Zr2TaC3 [I4/mmm]; DFT-PBEsol; DOS near EF (about ±0.2 eV) 0.239 states/eV per atom; G_VRH 200.0 GPa; VRH Young's modulus 480.8 GPa; elastic stiffness constant C11 521.3 GPa; elastic stiffness constant C12 171.4 GPa; elastic stiffness constant C13 109.6 GPa
ZrMoN2 [P-6m2]; DFT-r2SCAN; DOS near EF (about ±0.2 eV) 0.351 states/eV per atom; avg. Fermi velocity vF 2.547 10⁵ m/s; G_VRH 143.7 GPa; VRH Young's modulus 370.6 GPa; elastic stiffness constant C11 498.5 GPa; elastic stiffness constant C12 184.1 GPa
ZrTaCN [P4/mmm]; DFT-PBE; DOS near EF (about ±0.2 eV) 0.327 states/eV per atom; avg. Fermi velocity vF 8.705 10⁵ m/s
PtTe2 [P-3m1]; revTPSS; DOS near EF (about ±0.2 eV) 0.405 states/eV per atom; avg. Fermi velocity vF 5.557 10⁵ m/s
Ta2VNbC2 [P3m1]; DFT-PBEsol; DOS near EF (about ±0.2 eV) 0.388 states/eV per atom; G_VRH 122.7 GPa; VRH Young's modulus 316.4 GPa; elastic stiffness constant C11 469.6 GPa; elastic stiffness constant C12 149.3 GPa; elastic stiffness constant C13 137.2 GPa
body-centered cubic Li, +1.6% biaxial strain in the (001) plane, other dimensions held; DFT-PBEsol; DOS near EF (about ±0.2 eV) 0.484 states/eV per atom; avg. Fermi velocity vF 8.394 10⁵ m/s; direction-averaged Drude plasma frequency 6.648 eV; basal-plane Drude plasma energy ħω_p 6.644 eV; c-axis unscreened plasma energy 6.655 eV; ρ0λ averaged over transport directions 9.619 10⁻¹⁶ Ω m²; vs observed: unstrained Li (Im-3m): plasma energy = 6.4 eV (Drude fit to optical data)
TaVN2 [P-6m2]; DFT (LDA); DOS near EF (about ±0.2 eV) 0.321 states/eV per atom; avg. Fermi velocity vF 3.036 10⁵ m/s
Cu, +2.25% biaxial strain in the (001) plane; RPBE; DOS near EF (about ±0.2 eV) 0.301 states/eV per atom; avg. Fermi velocity vF 11.14 10⁵ m/s; direction-averaged Drude plasma frequency 8.902 eV; basal-plane Drude plasma energy ħω_p 8.925 eV; c-axis unscreened plasma energy 8.855 eV; ρ0λ averaged over transport directions 6.980 10⁻¹⁶ Ω m²; vs observed: unstrained Cu (Fm-3m): plasma energy = 9.3 eV (bulk), plasma energy = 8.76 eV (Drude fit to optical data), plasma energy = 8.8 eV (Drude fit to optical data)
rutile-type PdF2 [P42/mnm]; DFT-PBE; DOS near EF (about ±0.2 eV) 0.827 states/eV per atom
LaPb3 [Pm-3m], at 2 GPa; DFT-PBEsol; DOS near EF (about ±0.2 eV) 0.653 states/eV per atom; G_VRH 27.76 GPa; VRH Young's modulus 72.81 GPa; elastic stiffness constant C11 88.38 GPa; elastic stiffness constant C12 52.39 GPa; elastic stiffness constant C44 37.12 GPa
Li3Au [Fm-3m], +3% uniaxial strain along [001], other dimensions held; DFT-PBE; DOS near EF (about ±0.2 eV) 0.333 states/eV per atom; avg. Fermi velocity vF 7.370 10⁵ m/s; strain energy Es 1.609 meV/atom; σ (uniaxial, tension positive) 1.049 GPa
RuAl [P4/mmm], on the lattice of RuIr; DFT-r2SCAN; DOS near EF (about ±0.2 eV) 1.095 states/eV per atom; direction-averaged Drude plasma frequency 7.699 eV; basal-plane Drude plasma energy ħω_p 7.919 eV; c-axis unscreened plasma energy 7.237 eV; ρ0λ averaged over transport directions 4.937 10⁻¹⁶ Ω m²; ρλ perpendicular to the c-axis 4.604 10⁻¹⁶ Ω m²
AlB2-type TiB2 [P6/mmm], at 2.5 GPa; DFT (LDA); DOS near EF (about ±0.2 eV) 0.122 states/eV per atom
NaCl-type ScSe, +1.5% uniaxial strain along [110]; DFT-PBE; DOS near EF (about ±0.2 eV) 0.643 states/eV per atom; avg. Fermi velocity vF 6.196 10⁵ m/s; direction-averaged Drude plasma frequency 5.775 eV; ρ0λ averaged over transport directions 9.781 10⁻¹⁶ Ω m²; strain energy Es 1.044 meV/atom; σ (uniaxial, tension positive) 1.105 GPa
TiVC2 [R-3m]; DFT-PBEsol; DOS near EF (about ±0.2 eV) 0.401 states/eV per atom; avg. Fermi velocity vF 4.222 10⁵ m/s
B2 CuZn, at 12 GPa; DFT-r2SCAN (remark: doubtful); DOS near EF (about ±0.2 eV) 0.226 states/eV per atom
TiTaN2 [P-6m2], on the lattice of HfTaN2; LDA (VWN); DOS near EF (about ±0.2 eV) 0.488 states/eV per atom; avg. Fermi velocity vF 3.500 10⁵ m/s
LaZn [Pm-3m], -1.5% biaxial strain in the (110) plane, other dimensions held; DFT-PBE; DOS near EF (about ±0.2 eV) 0.973 states/eV per atom; avg. Fermi velocity vF 4.589 10⁵ m/s
Ba [Im-3m]; DFT (LDA); DOS near EF (about ±0.2 eV) 1.229 states/eV per atom; avg. Fermi velocity vF 3.944 10⁵ m/s; direction-averaged Drude plasma frequency 3.562 eV; ρ0λ averaged over transport directions 20.09 10⁻¹⁶ Ω m²
MoTiC2 [P-3m1]; DFT-PBEsol; DOS near EF (about ±0.2 eV) 0.508 states/eV per atom; avg. Fermi velocity vF 3.060 10⁵ m/s; direction-averaged Drude plasma frequency 4.008 eV; basal-plane Drude plasma energy ħω_p 4.189 eV; c-axis unscreened plasma energy 3.616 eV; ρ0λ averaged over transport directions 11.41 10⁻¹⁶ Ω m²
AgCuSn2 [Pmm2]; DFT-r2SCAN; DOS near EF (about ±0.2 eV) 0.344 states/eV per atom; direction-averaged Drude plasma frequency 7.364 eV; ρ0λ averaged over transport directions 11.04 10⁻¹⁶ Ω m²
Nb [Im-3m], at 10 GPa; DFT-PBEsol; DOS near EF (about ±0.2 eV) 1.389 states/eV per atom; avg. Fermi velocity vF 6.043 10⁵ m/s; direction-averaged Drude plasma frequency 9.899 eV; ρ0λ averaged over transport directions 3.677 10⁻¹⁶ Ω m²; vs observed: Nb (Im-3m) at ambient pressure: plasma energy = 7.21 eV (from infrared Drude fit, optical), product of resistivity and mean free path = 3.72 10⁻¹⁶ Ω m² (the material constant of Mayadas et al.)
Ir; DFT-r2SCAN; DOS near EF (about ±0.2 eV) 0.888 states/eV per atom; avg. Fermi velocity vF 8.115 10⁵ m/s; G_VRH 243.5 GPa; VRH Young's modulus 601.2 GPa; elastic stiffness constant C11 638.7 GPa; elastic stiffness constant C12 247.0 GPa; vs observed: shear modulus = 210 GPa (fcc), Young's modulus = 530 GPa (fcc, 298 K, annealed), C11 = 580 GPa (single crystal, 300 K), C12 = 242 GPa (single crystal, 300 K)
Al2BSb3 [P3m1]; DFT-PBEsol; DOS near EF (about ±0.2 eV) 0.040 states/eV per atom; G_VRH 33.48 GPa; VRH Young's modulus 85.01 GPa; elastic stiffness constant C11 103.7 GPa; elastic stiffness constant C12 35.59 GPa; elastic stiffness constant C13 34.96 GPa